DFT results

With DFT (PBE), we obtain for Pb3CdS4 [R-3m] (+2% biaxial strain in the (0001) plane) a strain component in the direction normal to (0001) of -2.011 %.

Calculations on Ru3Ni [Pmmm] (at 7.5 GPa) with rev-vdW-DF2 yield an average volume per atom of 13 Å³/atom.

With DFT (PBE), we obtain for PrYAl4 [F-43m] (+2% biaxial strain in the (001) plane) a D<sub>calc</sub> of 4.333 g/cm3, a mean nearest-neighbour distance of 2.978 angstrom, a distance from aluminum to the closest atom in its first coordination shell of 2.825 angstrom, a first-shell Al bond distance (max.) of 2.881 angstrom and a strain component in the direction normal to (001) of -0.844 %.

With DFT (PBEsol), we obtain for PdRh [R-3m, no. 166] (+2.25% (0001) biaxial strain) an average volume per atom of 14 Å³/atom.

With r2SCAN meta-GGA, we obtain for In<sub>8</sub>P<sub>3</sub>As<sub>5</sub> [Pm, no. 6] (+1% (001) biaxial strain) a strain energy per atom of 2.128 meV atom⁻¹ and an average in-plane stress (tensile positive) of 1.252 GPa.

Calculations on B2 MnPd [Pm-3m] with SevenNet-l3i5 (machine-learned potential) (remark: not the ground state) yield an E<sub>form</sub> of -0.2 eV atom⁻¹.

Calculations on Fe<sub>2</sub>SbTe [P-6m2, no. 187] with DFT-LDA yield a N(E) within ~0.2 eV of E<sub>F</sub> of 0.839 states/eV per atom, a Fermi velocity averaged over the Fermi surface of 3.258 10⁵ m/s, a spin polarization around the Fermi energy of -21.38 % and a maximum spin magnetic moment on a single atom of 1.217 μB.

With DFT (PBE), we obtain for rock-salt lanthanum arsenide [Fm-3m, no. 225] (-1.5% equibiaxial strain in (110), other strain components zero) (remark: doubtful) a N(E) within ~0.2 eV of E<sub>F</sub> of 0.102 states/eV per atom.

Calculations on GaAl<sub>3</sub>S<sub>6</sub> [R3, no. 146] (uniaxial strain ∥ [0001]: +2.25%) with GW (G₀W₀@PBE) yield a calculated band gap E<sub>g</sub> of 2.7 eV.

With PET-OMAD-S (machine-learned potential), we obtain for Mo<sub>3</sub>NbN<sub>4</sub> [P-3m1, no. 164] an incompressibility of 338 GPa.

Calculations on TaTi2N3 [P-6m2] with DFT (PBE) yield a D<sub>calc</sub> of 8.589 g/cm3, a mean nearest-neighbour distance of 2.177 angstrom, an a of 2.927 angstrom, a cell parameter along the c axis of 8.304 angstrom and an average Ti-site bond length (6 nearest neighbors) of 2.176 angstrom.

Calculations on Ru<sub>3</sub>Mn<sub>3</sub>AsP<sub>2</sub> [P-6, no. 174] with PET-OMat-S (machine-learned potential) yield an average volume per atom of 14 Å³/atom.

Calculations on 4H-germanium (-1.5% (0001) biaxial strain) with DFT (PBE) yield an a of 4.012 angstrom, a cell parameter along the c axis of 13.42 angstrom, a D<sub>calc</sub> of 5.158 g/cm3, a mean nearest-neighbour distance of 2.470 angstrom, a distance from germanium to the closest atom in its first coordination shell of 2.470 angstrom and a first-shell Ge bond distance (max.) of 2.508 angstrom. As measured, unstrained Ge (4-layer polytype, P63/mmc) has a = 3.99, c = 13.107 Å (powder X-ray diffraction refinement). As measured, unstrained Ge (α, Fd-3m) has a density of 5.32 g/cm³.

With r2SCAN meta-GGA, we obtain for Zr3TiPt4Si4 [Pm] (+2% biaxial strain in the (001) plane) an average volume per atom of 16 Å³/atom.

With rSCAN, we obtain for a nanosheet of MoSSe (+2% in-plane biaxial strain) an electron band mass of 0.43 mₑ.

Calculations on PbHg<sub>2</sub>P<sub>2</sub> [P-4m2, no. 115] (at p = 6 GPa) with AM05 yield an average volume per atom of 21 Å³/atom.

With DFT (PBEsol), we obtain for cubic silver tantalate (+1.5% (001) biaxial strain) a D<sub>calc</sub> of 8.815 g/cm3, a mean nearest-neighbour distance of 2.152 angstrom, a distance from oxygen to the closest atom in its first coordination shell of 1.966 angstrom, a first-shell O bond distance (max.) of 2.008 angstrom and a strain component in the direction normal to (001) of -0.644 %. In experiments on unstrained AgTaO3 (perovskite type), the density is 9.244 g/cm³ (X-ray cell volume).

With MACE-MPA-0 (machine-learned potential), we obtain for NbLiNaO<sub>2</sub> [P3m1, no. 156] (at p = 7.5 GPa) an average volume per atom of 12 Å³/atom.

Calculations on Ni<sub>2</sub>PtFe [P2/m, no. 10] with EAM (force field) (remark: without LO-TO splitting) yield an ω<sub>max</sub>(Γ) of 284 cm⁻¹.

With DFT (PBE), we obtain for In4Al4As7Sb [Pm] (+1% biaxial strain in the (001) plane) a first-shell In bond distance (max.) of 2.823 angstrom and a strain component in the direction normal to (001) of -1.034 %.

With r2SCAN meta-GGA, we obtain for SnZrSe<sub>4</sub> [I-4, no. 82] (remark: doubtful: it includes the strain energy of another functional's geometry) an E<sub>form</sub> of -0.8 eV atom⁻¹.

Calculations on HgPSe<sub>2</sub> [R-3m, no. 166] with r2SCAN meta-GGA yield a N(E) within ~0.2 eV of E<sub>F</sub> of 0.465 states/eV per atom and a Fermi velocity averaged over the Fermi surface of 7.014 10⁵ m/s.

Calculations on NiRuGe<sub>2</sub> [Pmc2<sub>1</sub>, no. 26] with RPBE (remark: doubtful) yield a N(E) within ~0.2 eV of E<sub>F</sub> of 0.190 states/eV per atom.

Calculations on delta-iron selenide with r2SCAN meta-GGA yield a magnetic moment per atom of 1.5 μ_B/atom.

Calculations on TiScCN [R3m, no. 160] with DFT (PBE) yield an E<sub>form</sub> of -1.3 eV atom⁻¹.

With DFT (PBEsol), we obtain for SnTiSi<sub>2</sub>O<sub>8</sub> [C2, no. 5] an E<sub>form</sub> of -2.5 eV atom⁻¹.

With vdW-DF-cx, we obtain for VNbN<sub>2</sub> [Ama2, no. 40] (remark: doubtful: it includes the strain energy of another functional's geometry) a ΔE vs. P-6m2 order of -19.92 meV atom⁻¹.

Calculations on Ge2SSe [Pmn21] (+1.6% biaxial strain in the (010) plane) with rev-vdW-DF2 (remark: doubtful) yield an electron band mass of 0.28 mₑ.

Calculations on Co6RuPtC2 [P4/mmm] with DFT (PBEsol) (remark: doubtful) yield a maximum spin magnetic moment on a single atom of 1.130 μB.

With MACE-MPA-0 (machine-learned potential), we obtain for MoTa<sub>2</sub>N<sub>3</sub> [P3, no. 143] (remark: without LO-TO splitting) an ω<sub>max</sub>(Γ) of 488 cm⁻¹.

Calculations on cobalt monogermanide [Pm-3m, no. 221] with DFT (PBE) yield a N(E) within ~0.2 eV of E<sub>F</sub> of 0.678 states/eV per atom, a Fermi velocity averaged over the Fermi surface of 3.463 10⁵ m/s, a spin polarization around the Fermi energy of -43.62 % and a maximum spin magnetic moment on a single atom of 0.786 μB.

With r2SCAN meta-GGA, we obtain for Nb<sub>2</sub>Ti<sub>4</sub>CN [P-3m1, no. 164] an average volume per atom of 14 Å³/atom.